HSE06 gives Mo4Cr4Tc4Si23 in P1, #1 a calculated E_g of 0.68 eV.
HSE06 predicts that Y11Al2Ge8 in I4/mmm, #139 has a calculated E_g of 0.00 eV.
Experimentally, VO2 (C2/m) has a band gap of 0.6 eV (give or take 0.1, in a phase that strain holds, at an unstated temperature, by infrared spectroscopy and ellipsometry, on a twinned crystal). r2SCAN predicts that VO2(B) has a calculated E_g of 0.00 eV.
HSE06 predicts that Cu2HgIn2S5 in Cm, #8 has a calculated E_g of 0.80 eV.
G0W0 with spin-orbit coupling predicts that Al2SnTe in I-42d, #122 has a calculated E_g of 1.66 eV.
HSE06 predicts that Ti6NbV7S26 in P-3 has a calculated E_g of 0.36 eV.
r2SCAN predicts that Th2Pd6Ge in Fm-3m, #225 has a calculated E_g of 0.00 eV.
In experiments on BaSnS2 (P21/c), the band gap is 2.4 eV (monoclinic). HSE06+D3 gives BaSnS2 in P2_1/c, #14 a calculated E_g of 2.18 eV.
r²SCAN+rVV10 predicts that NaBaO(OH) in P21 has a calculated E_g of 2.87 eV.
r²SCANh predicts that Sr23LaPaTe7O48 in P-1 has a calculated E_g of 4.58 eV.
HSEsol predicts that RbPb26Se26F in Cm, #8 has a calculated E_g of 0.74 eV.
As measured, PtTe (R-3m) has a band gap of 0 eV (a metal, no gap). r²SCAN+rVV10 gives PtTe in R-3m, #166 a calculated E_g of 0.00 eV.
r²SCAN+rVV10 predicts that InVO4 in Cmcm, #63 has a calculated E_g of 3.57 eV.
In experiments on CdSe (F-43m), the band gap is 1.7 eV (sphalerite, 300 K, direct). r²SCAN+rVV10 predicts that zinc-blende CdSe in F-43m has a calculated E_g of 1.02 eV.
r²SCANh predicts that half-Heusler ScAuSn in F-43m, #216 has a calculated E_g of 0.53 eV.
HSEsol predicts that LiCuCdSiS4 in I-4 has a calculated E_g of 3.21 eV.